Calculated properties

We ran DFT (PBEsol) on trigonal barium titanium selenide (BaTiSe<sub>3</sub>) (P3m1) and found that its mean atomic volume is 26.2 A^3/atom.

When Zr8Cr2FePt (C222) is calculated with DFT (PBEsol), the mean atomic volume is 18.9 A^3/atom.

We ran r2SCAN meta-GGA on monoclinic Pt<sub>2</sub>SnGeSe<sub>2</sub> (P2<sub>1</sub>) and found that its mean atomic volume is 19.8 A^3/atom.

We ran DFT (PBEsol) on hexagonal SrHg<sub>3</sub> (P6<sub>3</sub>/mmc) and found that its mean atomic volume is 26.2 A^3/atom.

We ran vdW-DF2 on Cs4AgBr3 (Cmmm) and found that its mean atomic volume is 50.5 A^3/atom.

We ran DFT (PBEsol) on ullmannite-type IrSbSe and found that its mean atomic volume is 19.7 A^3/atom.

We ran r2SCAN meta-GGA on hexagonal NiSn<sub>3</sub> (P6<sub>3</sub>/m) and found that its mean atomic volume is 21.8 A^3/atom.

When orthorhombic Co<sub>2</sub>Ni<sub>2</sub>InSnSb<sub>2</sub> (Pmm2) is calculated with DFT (PBEsol), the mean atomic volume is 16.6 A^3/atom.

When tetragonal Cs<sub>2</sub>Cd<sub>2</sub>Br<sub>5</sub>Cl (I4/mmm) is calculated with PET-OMAD-S (machine-learned potential), the mean atomic volume is 32.2 A^3/atom.

When trigonal diantimony tritelluride (Sb<sub>2</sub>Te<sub>3</sub>) (P-3m1) is calculated with optB88-vdW, the mean atomic volume is 35.5 A^3/atom. Experiment gives Sb2Te3 (R-3m) a volume of 31.97 Å³/atom (302 K, diffraction).

When KCNSe (Pbcm) is calculated with DFT (PBEsol), the mean atomic volume is 22.1 A^3/atom.

We ran HSE06+D3(BJ) on monoclinic Hf<sub>3</sub>TaS<sub>2</sub>TeSe<sub>5</sub> (Pm) and found that its mean atomic volume is 22.8 A^3/atom.

We ran PET-MAD-S 1.6+D3(BJ) (machine-learned potential) on monoclinic CaIn<sub>2</sub>TeS<sub>3</sub> (C2) and found that its mean atomic volume is 26.9 A^3/atom.

When CaFeO2Cl (C2/m) is calculated with DFT (PBEsol), the mean atomic volume is 15.6 A^3/atom. When it is measured, the volume is 16.21 Å³/atom (diffraction).

We ran DFT (PBEsol) on hexagonal Ba<sub>3</sub>SnN (P6<sub>3</sub>/mmc) and found that its mean atomic volume is 32.7 A^3/atom.

We ran r²SCAN+SOC on orthorhombic PtAu (Cmmm) and found that its mean atomic volume is 16.4 A^3/atom.

We ran DFT (PBEsol) on tetragonal SrIr<sub>2</sub>In<sub>2</sub> (I4/mmm) and found that its mean atomic volume is 22.0 A^3/atom.

We ran PET-OMAD-S (machine-learned potential) on hexagonal Y<sub>2</sub>SnC (P6<sub>3</sub>/mmc) and found that its mean atomic volume is 21.7 A^3/atom.

We ran SCAN+rVV10 on Bi3As5Te6 (Pm) and found that its mean atomic volume is 28.4 A^3/atom.

We ran MS0 on BeNaAgSnSe4 (I-4) and found that its mean atomic volume is 25.3 A^3/atom.

We ran MACE-MPA-0 (machine-learned potential) on trigonal HfNiAuAl (P-3m1) and found that its mean atomic volume is 16.4 A^3/atom.

We ran r2SCAN meta-GGA on Ga4SbP3 (P63mc) and found that its mean atomic volume is 22.2 A^3/atom.

When tetragonal WPtCu (P4/nmm) is calculated with PET-OMat-S (machine-learned potential), the mean atomic volume is 14.5 A^3/atom.

We ran MACE-MPA-0 (machine-learned potential) on Sr2SiO4 (Fddd) and found that its mean atomic volume is 15.7 A^3/atom.